DFT results

[DFT-PBEsol] GeSiC (P3m1): calculated band-gap energy = 0.0 eV
[DD-r2SCANH] Pb4SSe2Te (R3m), at 6 GPa: calculated band-gap energy = 0.6 eV
[DFT-PBEsol] Sr3Zn3BiAs2H3 (R3), at a pressure of 2.5 GPa: calculated band-gap energy = 1.0 eV
[r2SCAN+rVV10] TaB2F8 (C2/m) (remark: doubtful: a missing or small moment may come from starting with too little spin, or none): calculated band-gap energy = 0.0 eV
[AM05] Zn4SeTe3 (Amm2): calculated band-gap energy = 0.7 eV
[r2SCAN+SOC] LaMo2Ga2C (P4/mmm): calculated band-gap energy = 0.0 eV
[rVV10] BiRhCl6 (C2): calculated band-gap energy = 1.2 eV
[DFT (r2SCAN)] Sr2CuIrIn4 (Amm2): calculated band-gap energy = 0.0 eV
[hybrid DFT (HSE06)] CsCl-type PdAl, ε_biax = +2.4% in the (001) plane: calculated band-gap energy = 0.0 eV
[DFT (LDA)] Ag3AuSe2 (R32): calculated band-gap energy = 0.0 eV [observed: Ag3AuSe2 (I4132): band gap 0.9 eV (powder, diffuse reflectance)]
[DD-RSH-CAM] ordered Hg0.25Zn0.75S (P3m1): calculated band-gap energy = 2.4 eV
[PBEsol+D3] ordered Mg0.75Hg0.25Te (P-43m), at a pressure of 8 GPa: calculated band-gap energy = 1.8 eV
[DD-PBE0] Mg3N2 (R-3c), +0.5% uniaxial strain along [0001]: calculated band-gap energy = 2.4 eV [observed: unstrained Mg3N2 (Ia-3): band gap 2.8 eV]
[hybrid DFT (HSE06)] silver aluminum sulfide (Pna2_1), at a pressure of 2 GPa: calculated band-gap energy = 3.3 eV [observed: AgAlS2 (I-42d): band gap 3.19 eV (the energy of the direct band-edge exciton, at 300 K, by thermoreflectance spectroscopy, on a single crystal)]
[hybrid DFT (HSE06)] BaSr2Hf3O9 (P4/mmm): calculated band-gap energy = 5.3 eV
[hybrid DFT (HSE06)] TlGaCl6 (R-3): calculated band-gap energy = 2.2 eV
[evGW@r2SCAN] Ag2InGaTe4 (I-4): calculated band-gap energy = 1.1 eV [observed: AgGa0.5In0.5Te2 (alloy, I-42d): band gap 1.14 eV (film, optical absorption)]
[DFT-PBEsol] Sc2ZrTiCu8 (I4/mmm), with the lattice vectors of Sc2ZrTiAg8: calculated band-gap energy = 0.0 eV
[hybrid DFT (HSE06)] ScIr3 (Pm-3m), with the lattice vectors of TiIr3: calculated band-gap energy = 0.0 eV
[DD-PBE0] CaAgSeCl (R-3m): calculated band-gap energy = 3.0 eV
[r2SCAN+D3(BJ)-ATM] BeMg3S3Se (R3m): calculated band-gap energy = 3.3 eV
[TASK] BeZnS2 (P-4m2): calculated band-gap energy = 4.3 eV
[hybrid DFT (HSE06)] In3AlN2Sb2 (Cm): calculated band-gap energy = 0.0 eV
[mBJ] Ag2CdSiSeTe3 (Cm), ε_biax = -1.2% in the (100) plane: calculated band-gap energy = 1.1 eV
[hybrid DFT (HSE06)] Mg2ZrCu (P4/mmm): calculated band-gap energy = 0.0 eV
[DFT (r2SCAN)] ScAuZnIn (F-43m): calculated band-gap energy = 0.0 eV
[hybrid DFT (HSE06)] Mg2CdZnTe4 (Pmm2): calculated band-gap energy = 2.4 eV
[HSEsol] Sc3GaAlN5 (R3m), uniaxial strain ∥ [0001]: -1.5%: calculated band-gap energy = 3.5 eV
[hybrid DFT (HSE06)] SrCa3Hg2Ge2 (P-4m2): calculated band-gap energy = 0.1 eV
[OFR2] Pd5Cu (P4/mmm): calculated band-gap energy = 0.0 eV
[DFT-PBEsol] CsIrTe2 (R-3m): calculated band-gap energy = 0.8 eV
[LAK] ordered AlAs0.8Sb0.2 (R3m): calculated band-gap energy = 1.2 eV